First-principles data

tetragonal HfO₆SnSr₂ (space group I4/m, #87), -3% strain along the [110] axis, no transverse cell relaxation by vdW-DF (remark: doubtful: the cells may be in different spin or electronic states, so their differences needn't come from the stated change) -> mean electron effective mass 0.50 m_e
tetragonal zircon BiVO4 (space group I41/amd), -2.4% uniaxial strain along [110] by PBE -> mean electron effective mass 1.21 m_e
tetragonal O₈SiTiZr₂ (space group I-4m2, #119) by revPBE -> mean electron effective mass 1.62 m_e
orthorhombic AgAlSSe (space group I2₁2₁2₁, #24) by LDA -> mean electron effective mass 0.16 m_e
trigonal AlGa₃N₅PSc₂ (space group P3, #143), biaxially strained by +4.5% in the (11-20) plane, cell otherwise fixed by PBEsol -> mean electron effective mass 0.21 m_e
defect chalcopyrite CdGa₂S₄ by r2SCAN -> mean electron effective mass 0.23 m_e; vs experimental value: electron mass 0.21 m_e (single crystal, along c, 10 K, analysis of measured exciton spectra)
rutile O₂Ti, under +3.6% shear between [110] and [001] by vdW-DF (remark: doubtful) -> mean electron effective mass 0.93 m_e; vs experimental value: unstrained O2Ti (anatase, I41/amd): electron mass 1 m_e (approximate)
tetragonal AlO₃Sb (space group P4mm, #99) by rev-vdW-DF2 -> mean electron effective mass 0.33 m_e
monoclinic Pb₆S₅Se (space group C2/m, #12), +1.5% equibiaxial strain in (010) by PBEsol (remark: doubtful: the gap is so narrow that the bands may be inverted) -> mean electron effective mass 0.14 m_e
Cs3LuF3Br3 (space group R3m), at 1 GPa by PBEsol -> mean electron effective mass 0.41 m_e
orthorhombic AsIn₃P₂ (space group Pmm2, #25), -2% equibiaxial strain in (001) by PBEsol (remark: doubtful: the gap is so narrow that the bands may be inverted) -> mean electron effective mass 0.02 m_e
monoclinic GeN₈Si₄Sn (space group Pm, #6), ε_[100] = +1.2%, uniaxial by PBE+D3 -> mean electron effective mass 0.46 m_e
monoclinic ordered MoS₀.₂₅Se₁.₇₅ (space group Pm, #6), ε_[100] = -1.2%, uniaxial by PBE+D3(BJ) (remark: doubtful) -> mean electron effective mass 0.51 m_e
monoclinic HfO₃Zn (space group Cm, #8) by PBEsol -> mean electron effective mass 0.36 m_e
Sc4In3YN8 (space group Pm), -1.6% biaxial strain in the (001) plane by r2SCAN (remark: doubtful) -> mean electron effective mass 0.45 m_e
4H-CSi by PBEsol -> mean electron effective mass 0.35 m_e; vs experimental value: electron mass 0.36 m_e (4H, conductivity)